Simulation summary

At the SevenNet-l3i5 (machine-learned potential) level, monoclinic HfLi2O3 (C2/m, No. 12) shows a volume of 10.4 Å³ per atom.
At the r2SCAN level, kesterite SnZnCu2S4 (+1.2% (001) biaxial strain) shows a volume of 20.0 Å³ per atom. Experiment gives unstrained SnZnCu2S4 (I-4) a volume of 20.02 Å³/atom (293 K, diffraction).
At the TPSSh level, rhombohedral BiSrBaBr (R-3m, No. 166) shows a volume of 42.5 Å³ per atom.
According to OFR2, cubic InCoIrSc (F-43m, No. 216) has a volume of 15.5 Å³ per atom.
At the PBEsol level, orthorhombic ZnMg4O5 (Immm, No. 71) (at p = 2 GPa) shows a volume of 9.3 Å³ per atom.
At the BEEF-vdW level, tetragonal InScYb2O (P4/mmm, No. 123) shows a volume of 20.6 Å³ per atom.
According to r2SCAN, orthorhombic Ga2ScLa (Cmmm, No. 65) has a volume of 22.4 Å³ per atom.
According to mBEEF, tetragonal Fe2CrCSn (P4/mmm, No. 123) ([001] axis strained uniaxially by +3%) has a volume of 12.5 Å³ per atom.
According to rVV10, monoclinic Ga2In2STeSe2 (Pm, No. 6) has a volume of 29.0 Å³ per atom.
At the LDA level, rhombohedral GaInB2N4 (R3m, No. 160) shows a volume of 9.2 Å³ per atom.
At the r2SCAN level, monoclinic ThLi2K2O4 (C2/m, No. 12) (-1.5% (001) biaxial strain) shows a volume of 15.5 Å³ per atom.
According to PBEsol, TaVMo2 (C2/m) has a volume of 15.3 Å³ per atom.